DFT-PBEsol predicts that CuIn (space group R-3m) has a ΔH_f of 0.15 eV per atom.

PET-OMat-S (machine-learned potential) predicts that AuAgSn2 intermetallic (space group P3m1) has a C44 of 19.67 GPa and a ν_VRH of 0.407.

SevenNet-0 (machine-learned potential) predicts that cubic perovskite potassium chromium trifluoride (at 4 gigapascals) has a V/N of 14.1 Å³ per atom. In experiments on KCrF3 (I4/mcm) at ambient pressure, the volume is 14.69 Å³/atom (diffraction).

DFT-PBEsol predicts that tungsten vanadium oxide (WVO4) (space group P2_1/c) has an electronic DOS in a window of about ±0.4 eV centered on the Fermi energy of 0.577 states/eV per atom, a spin polarization near the Fermi level of 24.86 % and a maximum site-projected spin moment of 1.636 Bohr magnetons.

DFT-PBEsol predicts that a nanosheet of tantalum ditelluride (remark: without LO-TO splitting) has a highest phonon wavenumber at q = 0 (without LO–TO splitting) of 229 cm⁻¹.

WC gives L10 NiCu (remark: doubtful) an electronic DOS in a window of about ±0.2 eV centered on the Fermi energy of 1.180 states/eV per atom.

DFT-PBEsol gives GeZrO4 (space group R-3m) (on the lattice of HfZrO4) a conduction-band effective mass of 0.49 mₑ.

WC predicts that ordered Si0.5Sn0.5 (space group P3m1) ((0001) biaxial strain, ε_∥ = +3%, ε_⊥ = 0) has an electronic DOS in a window of about ±0.2 eV centered on the Fermi energy of 0.148 states/eV per atom.

DFT-PBEsol predicts that TiSn3S4Te4 (space group R3m) (-1.6% biaxial strain parallel to (0001)) has a V/N of 27.1 Å³ per atom.

vdW-DF2 gives CrFeI4 (space group Cm) a V/N of 35.7 Å³ per atom.

WC predicts that Heusler TaRu2Al (at 15 gigapascals) has an electronic DOS in a window of about ±0.2 eV centered on the Fermi energy of 0.040 states/eV per atom.

DFT (LDA) predicts that manganese thallium sulfide (Mn2TlS2) (space group I4/mmm) has an electronic DOS in a window of about ±0.2 eV centered on the Fermi energy of 0.855 states/eV per atom, a spin polarization near the Fermi level of -23.56 % and a maximum site-projected spin moment of 0.481 Bohr magnetons.

DFT-r2SCAN gives SnSi3C2Ge2 (space group Cm) ((001) biaxial strain, ε_∥ = +1%, ε_⊥ = 0) a nearest-neighbor distance averaged over all atoms of 2.069 angstrom, a minimum first-shell distance around Si of 1.907 angstrom and a distance from silicon to the furthest atom in its first coordination sphere of 2.134 angstrom.

DFT-PBE gives HfTi3Si2Ge2 (space group Pm) a minimum first-shell distance around Ti of 2.573 angstrom and a distance from titanium to the furthest atom in its first coordination sphere of 2.959 angstrom.

HSE03 predicts that hafnium germanate (space group Pc) has a computed minimum direct band gap of 5.539 eV.

LAK predicts that La2LuAl3O9 (space group Cmmm) (at 3 GPa) has a hole effective mass (harmonic mean over directions) of 0.895 mₑ.

DFT-PBEsol predicts that cubic barium stannate (space group Pm-3m) (P4mm starting geometry) has a computed minimum direct band gap of 1.215 eV. Experiment gives it a smallest direct gap of 3.5 eV (single crystal, onset of direct absorption, approximate, ellipsometry).

LAK gives TiSiC2 (space group P3m1) (remark: doubtful: it includes the strain energy of another functional's geometry) a ΔH_f of -0.20 eV per atom.

PET-OMat-S (machine-learned potential) predicts that ZrGa2-type TiAl2 (+2.4% uniaxial deformation along [100]) has a V/N of 16.1 Å³ per atom. In experiments on unstrained TiAl2 (Cmmm), the volume is 16.09 Å³/atom (diffraction).

DFT-PBE predicts that ordered Ge0.5Si0.5O2 (space group C2) (-1.5% uniaxial deformation along [100]) has a distance from silicon to the furthest atom in its first coordination sphere of 1.647 angstrom and a mean transverse normal strain of 0.428 %.

HSE06@PBE gives hafnium zirconium tin oxide (Hf2ZrSnO8) (space group P1) (+0.8% uniaxial deformation along [001]) a computed minimum direct band gap of 5.329 eV.

DFT (LDA) gives Mn3IrAl3Sn (space group P-6m2) (-2.4% biaxial strain in the (0001) plane) a maximum site-projected spin moment of 1.687 Bohr magnetons.

optB88-vdW gives WMoO6 (space group Pm) (remark: doubtful) a hole effective mass (harmonic mean over directions) of 1.756 mₑ.

DFT-PBE predicts that SnCSi6 (space group R3m) has a ΔH_f of 0.28 eV per atom.